First-principles data

CoNi3 (space group R-3m), +1.6% biaxial strain in the (0001) plane | MS-PBEl | net spin moment: 1.0 μ_B/atom [expt.: unstrained CoNi3 (Fm-3m): saturation moment per atom 0.9 μB (extrapolated to 0 K and infinite field, magnetic induction)]
tetragonal Fe3GaAl2 (space group #123), under biaxial strain of -1.2% in the (001) plane | DFT-HSE06 | net spin moment: 1.3 μ_B/atom
cubic FeIr7 (space group #225), at 10 GPa | AM05 (remark: not the ground state) | net spin moment: 0.4 μ_B/atom
rhombohedral MnCN2 (space group #166) | r2SCAN+rVV10 | net spin moment: 0.0 μ_B/atom
rhombohedral KGdTe2 (space group #166) | r2SCAN+SOC | net spin moment: 1.7 μ_B/atom
rhombohedral Eu4MgSe2Te3 (space group #160) | MGGAC | net spin moment: 2.8 μ_B/atom
rhombohedral ScSbCr2O6 (space group #146) | DFT-PBEsol (remark: not the ground state) | net spin moment: 0.6 μ_B/atom
GdSeF (space group P4/nmm), on the lattice of GdSF | PBEsol+U | net spin moment: 2.3 μ_B/atom
trigonal Ca3FeNb2O9 (space group #164) | DFT-HSE06 | net spin moment: 0.3 μ_B/atom
HoCo3B2 (space group P6/mmm), +3% uniaxial strain along [11-20], other dimensions held | PBEsol+SOC (remark: doubtful: the cells may be in different spin or electronic states, so their differences needn't come from the stated change) | net spin moment: 0.6 μ_B/atom [expt.: unstrained HoCo3B2 (P6/mmm): saturation moment per atom 1.627 μB (magnetization at 4.2 K up to 7 T)]
orthorhombic Mn2GaSi (space group #65) | DFT-PBEsol | net spin moment: 1.0 μ_B/atom
monoclinic BaSr5Ni2O8 (space group #5) | DFT-PBEsol | net spin moment: 0.2 μ_B/atom
rhombohedral NaRuPb2O6 (space group #146) | DFT-r2SCAN | net spin moment: 0.1 μ_B/atom
orthorhombic La2Mn2O3Te2 (space group #71) | LAK | net spin moment: 0.0 μ_B/atom
rhombohedral Ba2SrRuS6 (space group #148) | PBEsol+SOC (remark: not the ground state) | net spin moment: 0.3 μ_B/atom
Fe5S4 (space group I4/m) | DFT-r2SCAN | net spin moment: 1.8 μ_B/atom
CoPt2Sn (space group P4/mmm) | MVS (remark: not the ground state) | net spin moment: 0.5 μ_B/atom
tetragonal ZrMn2As2 (space group #139) | TPSS | net spin moment: 1.0 μ_B/atom
cubic Fr2MoAgI6 (space group #225) | r2SCANh | net spin moment: 0.3 μ_B/atom
tetragonal MnZnCo2Se4 (space group #111) | DFT-HSE06 | net spin moment: 1.4 μ_B/atom
orthorhombic FeI4 (space group #65) | r2SCAN+rVV10 (remark: doubtful: it relaxed to a cell whose proportions differ from the given one's by over 8%) | net spin moment: 0.0 μ_B/atom
trigonal HfCrSi2C4 (space group #156) | r2SCAN+SOC | net spin moment: 0.2 μ_B/atom
cubic Mn2CoGa (space group #216), under biaxial strain of +1.6% in the (111) plane | DFT-r2SCAN | net spin moment: 2.0 μ_B/atom [expt.: unstrained Mn2CoGa (F-43m): saturation moment per atom 0.5125 μB (polycrystal, 5 K, SQUID VSM magnetisation)]
orthorhombic CuGeO3 (space group #51), +1% biaxial (001) strain at constant perpendicular cell length | PBEsol+SOC (remark: not the ground state) | net spin moment: 0.2 μ_B/atom